- orthorhombic AlTaO4 (aluminum tantalate) [Pnc2, orthorhombic], 300 K: r2SCAN lattice thermal conductivity (kL) 7.8 W/(m·K), κL (isotopically pure) 7.8 W/(m·K), lattice contribution to the thermal conductivity with 100 nm grains 5.0 W/(m·K), lattice heat diffusivity 2.7 mm²/s, isochoric heat capacity per unit volume 2.88 MJ/(m³ K), anharmonic phonon linewidth as a percentage of phonon frequency (weighted by heat capacity) 2.0 [observed: AlTaO4 (C2/m): thermal conductivity 3.9 W/(m K) (polycrystal, 94.5% dense, 298 K, laser flash with DSC heat capacity)]
- double perovskite OsInCa2O6, 600 K: r2SCAN phononic part of the thermal conductivity for heat flow along the crystallographic a axis 2.8 W/(m·K), lattice thermal conductivity along the b axis 2.9 W/(m·K), lattice thermal conductivity along the c axis 2.9 W/(m·K)
- hexagonal ZnTe (zinc telluride) [P6_422, hexagonal], 300 K: r2SCAN+rVV10 lattice thermal conductivity (kL) 4.3 W/(m·K), κL (isotopically pure) 4.4 W/(m·K), lattice contribution to the thermal conductivity with 100 nm grains 2.6 W/(m·K), lattice heat diffusivity 2.8 mm²/s, isochoric heat capacity per unit volume 1.57 MJ/(m³ K), anharmonic phonon linewidth as a percentage of phonon frequency (weighted by heat capacity) 2.3 [observed: ZnTe (F-43m): thermal conductivity 18 W/(m K) (300 K)]
- trigonal Mg2BaSb2 [P-3m1, trigonal], 300 K: r2SCAN+rVV10 lattice thermal conductivity (kL) 7.5 W/(m·K), κL (isotopically pure) 7.6 W/(m·K), lattice contribution to the thermal conductivity with 100 nm grains 4.7 W/(m·K), lattice heat diffusivity 6.1 mm²/s, isochoric heat capacity per unit volume 1.23 MJ/(m³ K), anharmonic phonon linewidth as a percentage of phonon frequency (weighted by heat capacity) 0.79
- orthorhombic MnRb2Te2 [Ibam, orthorhombic], 300 K: r2SCAN+rVV10 phononic part of the thermal conductivity for heat flow along the crystallographic a axis 0.69 W/(m·K), lattice thermal conductivity along the b axis 0.57 W/(m·K), lattice thermal conductivity along the c axis 1.3 W/(m·K)
- orthorhombic VYS3 [Pnma, orthorhombic], 300 K: r2SCAN phononic part of the thermal conductivity for heat flow along the crystallographic a axis 3.4 W/(m·K), lattice thermal conductivity along the b axis 2.6 W/(m·K), lattice thermal conductivity along the c axis 2.6 W/(m·K)
- monoclinic Zn3SeS2 [Cc, monoclinic], 600 K: r2SCAN lattice thermal conductivity (kL) 7.8 W/(m·K), κL (isotopically pure) 7.9 W/(m·K), lattice contribution to the thermal conductivity with 100 nm grains 3.9 W/(m·K), lattice heat diffusivity 4.0 mm²/s, isochoric heat capacity per unit volume 1.97 MJ/(m³ K), anharmonic phonon linewidth as a percentage of phonon frequency (weighted by heat capacity) 3.6
- rhombohedral ThSc3Rb3Te8 [R-3m, rhombohedral], 300 K: r2SCAN+rVV10 phononic part of the thermal conductivity for heat flow along the crystallographic a axis 1.7 W/(m·K), lattice thermal conductivity along the b axis 1.7 W/(m·K), lattice thermal conductivity along the c axis 1.0 W/(m·K)